DFT results

[r2SCAN+U] Zn2MnWO6 (R3, no. 146): V/N = 11.1 Å^3/atom
[r2SCAN+U] Ag2MnPuO6 (P-1): V/N = 12.3 Å^3/atom
[r2SCAN meta-GGA] LaPt2InSi (P4/nmm): V/N = 20.3 Å^3/atom
[r2SCAN meta-GGA] Na2LaYS4 (P2/m): V/N = 24.1 Å^3/atom
[r2SCAN meta-GGA] Sr2Cu3InGa4 (P-4m2): V/N = 19.9 Å^3/atom
[r2SCAN meta-GGA] MnNi7Sb2As2 (I4/mmm, no. 139): V/N = 15.2 Å^3/atom
[r2SCAN meta-GGA] Zr6NiIr5 (Immm, no. 71): V/N = 17.6 Å^3/atom
[r2SCAN meta-GGA] CeNiGe2 (Cmcm, no. 63): V/N = 18.7 Å^3/atom [expt.: volume 18.65 Å³/atom (diffraction)]